{"compound": "monoclinic praseodymium nickel zirconium oxide (Pr2NiZrO6)", "space_group": "P2_1/c", "method": "r2SCAN+U", "remark": "4f moments left out", "site magnetic moment (max.) [Bohr magnetons]": 1.71, "spontaneous magnetization [T]": 0.00, "magnetic energy difference ΔE = E_other − E_FM (lowest-energy other order) [meV per magnetic atom]": -4}
{"compound": "rhombohedral nickel aluminum oxide (Ni3AlO6)", "space_group": "R3", "method": "r2SCAN", "remark": "the magnetic order is undecided", "site magnetic moment (max.) [Bohr magnetons]": 1.18, "spontaneous magnetization [T]": 0.39, "magnitude of the spin polarisation P at the Fermi energy [%]": 100, "magnetic energy difference ΔE = E_other − E_FM (lowest-energy other order) [meV per magnetic atom]": 1}
{"compound": "tetragonal Ti2Mo intermetallic", "space_group": "I4/mmm", "method": "r2SCAN", "remark": "the magnetic order is undecided", "site magnetic moment (max.) [Bohr magnetons]": 0.36, "spontaneous magnetization [T]": 0.21, "magnitude of the spin polarisation P at the Fermi energy [%]": 8, "magnetic energy difference ΔE = E_other − E_FM (lowest-energy other order) [meV per magnetic atom]": 3}
{"compound": "monoclinic Fe7Ni3 intermetallic", "space_group": "C2/m", "method": "r2SCAN", "site magnetic moment (max.) [Bohr magnetons]": 2.99, "spontaneous magnetization [T]": 2.23, "magnitude of the spin polarisation P at the Fermi energy [%]": 60, "magnetic energy difference ΔE = E_other − E_FM (lowest-energy other order) [meV per magnetic atom]": 77, "experiment": "Fe0.7Ni0.3 (alloy, fcc, Fm-3m): saturation moment per atom = 1.16 μB (powder, 5 K, 5 μm single-crystal particles, magnetization curve extrapolation)"}
{"compound": "monoclinic nickel manganese vanadium oxide (NiMnV4O12)", "space_group": "C2", "method": "r2SCAN+U", "site magnetic moment (max.) [Bohr magnetons]": 4.08, "spontaneous magnetization [T]": 0.33, "magnetic energy difference ΔE = E_other − E_FM (lowest-energy other order) [meV per magnetic atom]": 1}
{"compound": "Li3ZnF6", "space_group": "R3", "method": "vdW-DF-cx", "remark": "the magnetic order is undecided", "site magnetic moment (max.) [Bohr magnetons]": 0.24, "spontaneous magnetization [T]": 0.12, "magnitude of the spin polarisation P at the Fermi energy [%]": 100, "magnetic energy difference ΔE = E_other − E_FM (lowest-energy other order) [meV per magnetic atom]": 18}
{"compound": "CaMg14NiO16", "space_group": "Pmmm", "method": "r2SCAN+U", "site magnetic moment (max.) [Bohr magnetons]": 1.66, "spontaneous magnetization [T]": 0.00, "magnetic energy difference ΔE = E_other − E_FM (lowest-energy other order) [meV per magnetic atom]": -48}
{"compound": "half-Heusler MnAuSn", "method": "r2SCAN", "site magnetic moment (max.) [Bohr magnetons]": 4.25, "spontaneous magnetization [T]": 0.77, "magnitude of the spin polarisation P at the Fermi energy [%]": 25, "magnetic energy difference ΔE = E_other − E_FM (lowest-energy other order) [meV per magnetic atom]": 114, "experiment": "ordered moment = 3.8 μB (for Mn), saturation moment per atom = 1.267 μB (saturation magnetisation)"}
{"compound": "tetragonal gallium osmium oxide (GaOsO4)", "space_group": "I4_1md", "method": "r2SCAN", "site magnetic moment (max.) [Bohr magnetons]": 1.19, "spontaneous magnetization [T]": 0.00, "magnetic energy difference ΔE = E_other − E_FM (lowest-energy other order) [meV per magnetic atom]": -162}
{"compound": "cubic GdPb3 intermetallic", "space_group": "Pm-3m", "method": "r2SCAN", "site magnetic moment (max.) [Bohr magnetons]": 7.18, "spontaneous magnetization [T]": 0.00, "magnetic energy difference ΔE = E_other − E_FM (lowest-energy other order) [meV per magnetic atom]": -19}
{"compound": "FeCo4Ni7", "space_group": "P-1", "method": "r2SCAN", "site magnetic moment (max.) [Bohr magnetons]": 3.06, "spontaneous magnetization [T]": 1.39, "magnitude of the spin polarisation P at the Fermi energy [%]": 66, "magnetic energy difference ΔE = E_other − E_FM (lowest-energy other order) [meV per magnetic atom]": 78}
{"compound": "YFe2Si2", "space_group": "I4/mmm", "method": "r2SCAN+rVV10", "site magnetic moment (max.) [Bohr magnetons]": 2.59, "spontaneous magnetization [T]": 0.75, "magnitude of the spin polarisation P at the Fermi energy [%]": 13, "magnetic energy difference ΔE = E_other − E_FM (lowest-energy other order) [meV per magnetic atom]": 37}
{"compound": "Ti6Al2C", "space_group": "Fm-3m", "method": "r2SCAN", "site magnetic moment (max.) [Bohr magnetons]": 0.21, "spontaneous magnetization [T]": 0.20, "magnitude of the spin polarisation P at the Fermi energy [%]": 66, "magnetic energy difference ΔE = E_other − E_FM (lowest-energy other order) [meV per magnetic atom]": 4}
{"compound": "orthorhombic vanadium gallium carbide (V5GaC2)", "space_group": "Amm2", "method": "r2SCAN", "site magnetic moment (max.) [Bohr magnetons]": 1.40, "spontaneous magnetization [T]": 0.00, "magnitude of the spin polarisation P at the Fermi energy [%]": 0.00, "magnetic energy difference ΔE = E_other − E_FM (lowest-energy other order) [meV per magnetic atom]": -67}
{"compound": "rhombohedral MnNi4Zn3 intermetallic", "space_group": "R-3m", "method": "r2SCAN", "site magnetic moment (max.) [Bohr magnetons]": 3.66, "spontaneous magnetization [T]": 0.67, "magnitude of the spin polarisation P at the Fermi energy [%]": 22, "magnetic energy difference ΔE = E_other − E_FM (lowest-energy other order) [meV per magnetic atom]": 28}
{"compound": "MgAlCrS4", "space_group": "Imma", "method": "r2SCAN", "site magnetic moment (max.) [Bohr magnetons]": 2.78, "spontaneous magnetization [T]": 0.00, "magnetic energy difference ΔE = E_other − E_FM (lowest-energy other order) [meV per magnetic atom]": -7}
{"compound": "orthorhombic chromium iron arsenide (CrFeAs2)", "space_group": "Pnnm", "method": "r2SCAN", "remark": "the magnetic order is undecided", "site magnetic moment (max.) [Bohr magnetons]": 2.82, "spontaneous magnetization [T]": 1.01, "magnitude of the spin polarisation P at the Fermi energy [%]": 54, "magnetic energy difference ΔE = E_other − E_FM (lowest-energy other order) [meV per magnetic atom]": 4}
{"compound": "tetragonal FePd15Cu4 intermetallic", "space_group": "P4/mmm", "method": "r2SCAN", "site magnetic moment (max.) [Bohr magnetons]": 3.57, "spontaneous magnetization [T]": 0.00, "magnitude of the spin polarisation P at the Fermi energy [%]": 0.00, "magnetic energy difference ΔE = E_other − E_FM (lowest-energy other order) [meV per magnetic atom]": -6}
{"compound": "Bi2FeTe4", "space_group": "Pnma", "method": "r2SCAN", "site magnetic moment (max.) [Bohr magnetons]": 3.37, "spontaneous magnetization [T]": 0.00, "magnetic energy difference ΔE = E_other − E_FM (lowest-energy other order) [meV per magnetic atom]": -48}
{"compound": "monoclinic Na3Co2SbO6", "space_group": "C2/m", "method": "r2SCAN+U+rVV10", "remark": "the magnetic order is undecided", "site magnetic moment (max.) [Bohr magnetons]": 2.62, "spontaneous magnetization [T]": 0.53, "magnetic energy difference ΔE = E_other − E_FM (lowest-energy other order) [meV per magnetic atom]": 0.0, "experiment": "ordered moment = 1.79 μB (for Co, 1.5 K, neutron powder diffraction)"}
{"compound": "tetragonal scandium niobium oxide (ScNb2O6)", "space_group": "P4_2/mnm", "method": "r2SCAN+rVV10", "site magnetic moment (max.) [Bohr magnetons]": 0.19, "spontaneous magnetization [T]": 0.00, "magnitude of the spin polarisation P at the Fermi energy [%]": 0.00, "magnetic energy difference ΔE = E_other − E_FM (lowest-energy other order) [meV per magnetic atom]": -11}
{"compound": "defect chalcopyrite CoGa2S4", "method": "r2SCAN+rVV10", "site magnetic moment (max.) [Bohr magnetons]": 2.33, "spontaneous magnetization [T]": 0.00, "magnetic energy difference ΔE = E_other − E_FM (lowest-energy other order) [meV per magnetic atom]": -10}
{"compound": "tetragonal Co24Pt5 intermetallic", "space_group": "I4/m", "method": "r2SCAN", "site magnetic moment (max.) [Bohr magnetons]": 2.07, "spontaneous magnetization [T]": 1.64, "magnitude of the spin polarisation P at the Fermi energy [%]": 73, "magnetic energy difference ΔE = E_other − E_FM (lowest-energy other order) [meV per magnetic atom]": 57}
{"compound": "rhombohedral lanthanum nickel titanium oxide (La2NiTiO6)", "space_group": "R-3", "method": "r2SCAN+U", "site magnetic moment (max.) [Bohr magnetons]": 1.69, "spontaneous magnetization [T]": 0.00, "magnetic energy difference ΔE = E_other − E_FM (lowest-energy other order) [meV per magnetic atom]": -6, "experiment": "La2NiTiO6 (P21/c): ordered moment = 2.05 μB (for Ni, 1.5 K, neutron powder diffraction)"}